Crystal  Space group  System  Functional  Remark  Result  expt.
β-indium monoselenide  #194  -  HSE06@PBE  -  theoretical bandgap energy 1.02 eV  band gap 1.34 eV (single crystal, 17 K, optical absorption edge)
Au (gold)  -  In substitutional, 3.7% In  DFT (PBEsol)  doubtful: the k-mesh, or the interpolation on it, may be too coarse  N(E) within ~0.4 eV of E_F 0.319 states/eV per atom  -
AlBP2  #115  -  AM05  -  volume per atom 15.8 Å3/atom  -
Ta2NbC3(10-10) surface  #164  8.2 Å film  r2SCAN meta-GGA  -  specific surface energy 3.38 J m-2  -
rutile germanium dioxide(110) surface  #136  9.5 Å film  HSE06@PBE  -  theoretical bandgap energy 2.81 eV  bulk GeO2 (rutile, P42/mnm): band gap 4.6 eV
zincblende gallium nitride(110) surface  -  9.5 Å film  PW91  -  E_vac − E_VBM 5.84 eV  GaN (P63mc): ionisation energy 7.5 eV (p-type; sum of electron affinity and band gap)
HgMg3S2Te2(11-20) surface  #156  10.8 Å film  DFT (PBEsol)  -  E_vac − E_VBM 5.25 eV  -
PtPdTe4  #12  -  PET-MAD-S 1.6 (machine-learned potential)  -  volume per atom 25.8 Å3/atom  -
MgCdI4  -  neutral Mg-on-Cd antisite defect in a sheet, 36-atom cell  r2SCAN meta-GGA  -  theoretical widest gap in the density of states around E_F 2.934 eV; theoretical energy of the lowest unoccupied state relative to the highest occupied state 2.934 eV  -
La2CeIr9  #160  -  WC  doubtful: the average over energy may be far from the value at the Fermi level itself, and can even change the other way  N(E) within ~0.4 eV of E_F 1.176 states/eV per atom  -
PdAuSn8  #21  -  DFT (PBEsol)  -  E_form -0.21 eV atom⁻¹  -
FeSi-type RuGe(001) surface  -  4.8 Å film  DFT (PBE)  -  work function 4.69 eV  -
W5Mo2  #139  -  BLYP  -  N(E) within ~0.4 eV of E_F 0.559 states/eV per atom  -
C  -  B substituting for C in a sheet, 12.5% B  DFT (PBEsol)  doubtful  M_tot per cell 0.000 μ_B; highest spin moment of any atom 0.000 μ_B  -
WMo2S6  -  neutral Mo-on-W antisite defect in a sheet, 36-atom cell  DFT-LDA  -  E_vac − E_VBM 6.18 eV  -
CuCrS2 (copper chromium disulfide)  #160  (11-20) facet, 5.2 Å film  DFT (PBEsol)  -  magnetic moment per atom 0.75 μB per atom  -